DFT results

PBEsol predicts that polar orthorhombic Hf0.5Zr0.5O2 with Sn substituting for 6.25% of the cations ((001) thin film under +2% biaxial strain, one quasirandom Hf15Zr15Sn2O64 supercell) (remark: not checked against measurements) has an a-axis lattice constant of 5.353 Å, a b of 5.133 Å and a lattice constant c of 5.007 Å.
r2SCAN predicts that polar orthorhombic (Pca21) Hf0.5Zr0.5O2 with Ca on 3.12% of the cation sites and compensating vacancies on 1.56% of the O sites ((111) thin film under +3% biaxial strain, one quasirandom Zr16Hf15CaO63 supercell) (remark: not checked against measurements) has an a-axis lattice constant of 5.336 Å, a b of 5.123 Å and a lattice constant c of 5.141 Å.
r²SCAN+rVV10 gives La,Sc-codoped polar orthorhombic (Pca2_1) HfO2 with La on 3.12% and Sc on 3.12% of the cation sites and compensating vacancies on 1.56% of the O sites (σ = 0, single SQS configuration, Hf30LaScO63) (remark: not checked against measurements) an a-axis lattice constant of 5.241 Å, a b of 5.024 Å and a lattice constant c of 5.067 Å.
PBEsol predicts that wurtzite AlN co-doped with In (4.17% of cation sites) and Lu (4.17% of cation sites) (σ = 0, single SQS configuration, Al44In2Lu2N48) (remark: not checked against measurements) has an a-axis lattice constant of 3.155 Å and a lattice constant c of 5.033 Å.
r²SCAN+rVV10 predicts that layered hexagonal (held flat) Al0.67Sc0.33N with Ga on 16.7% of the cation sites (clamped to the wurtzite phase's (0001) plane at 0% biaxial strain, one quasi-random Al24Sc16Ga8N48 cell) (remark: not checked against measurements) has an a-axis lattice constant of 3.270 Å and a lattice constant c of 4.573 Å.
r2SCAN predicts that famatinite Cu3SbS4 (I-42m, #121) has a cell parameter a of 5.371 Å and a lattice parameter c of 10.737 Å. Measurements on Cu3SbS4 (I-42m) find a = 5.384, c = 10.77 Å (famatinite, 299 K, X-ray diffraction).
r²SCAN+rVV10 gives anatase-phase TiO2 with 2 In substituted for Ti and 2 Li inserted interstitially in a cell of 8 formula units (most stable arrangement identified, P1 cell fully relaxed at 0 GPa, ideal anatase axis convention with a ≤ b) (remark: not checked against measurements) an a-axis lattice constant of 3.896 Å, a lattice constant b of 3.944 Å, a lattice parameter c of 9.666 Å, a V_cell/Z of 37.13 Å^3 and a maximum absolute deviation of the lattice angles α, β, γ from 90° of 0.7 degrees.
PBEsol gives polar orthorhombic HfO2 with Ti substituting for 12.5% of the cations ((001) thin film under +2% biaxial strain, one quasirandom Hf28Ti4O64 supercell) (remark: not checked against measurements) an a-axis lattice constant of 5.312 Å, a b of 5.077 Å and a lattice constant c of 4.973 Å.
r2SCAN gives hexagonal Ru3LuB2 (P6/mmm, #191) (remark: the lattice has imaginary phonons at 295 K in one or more functionals) a cell parameter a of 5.4421 Å and a lattice parameter c of 3.0056 Å. In experiments on Ru3LuB2 (P6/mmm), a = 5.448, c = 3.014 Å (powder X-ray diffraction).
r²SCAN+rVV10 gives polar orthorhombic (Pca21) Hf0.5Zr0.5O2 with Ga on 6.25% of the cation sites and compensating vacancies on 1.56% of the O sites ((001) thin film under -1% biaxial strain, one quasirandom Hf15Zr15Ga2O63 supercell) (remark: not checked against measurements) an a-axis lattice constant of 5.191 Å, a b of 4.977 Å and a lattice constant c of 5.091 Å.
r²SCAN+rVV10 predicts that wurtzite AlN alloyed with Gd at 8.33% of the cation sites ((0001) thin film under -2% biaxial strain, one quasirandom Al44Gd4N48 supercell) (remark: not checked against measurements) has an a-axis lattice constant of 3.105 Å and a lattice constant c of 5.103 Å.
LDA predicts that perovskite SrTiO3 ((001) film at -2% biaxial strain, space group I4cm, pseudocubic axes a ≤ b) (remark: not checked against measurements) has an a-axis lattice constant of 3.777 Å, a lattice constant b of 3.777 Å, a lattice parameter c of 3.936 Å, a V_cell/Z of 56.14 Å^3 and an average cation–anion–cation bond angle between linked octahedra of 168.5 degrees.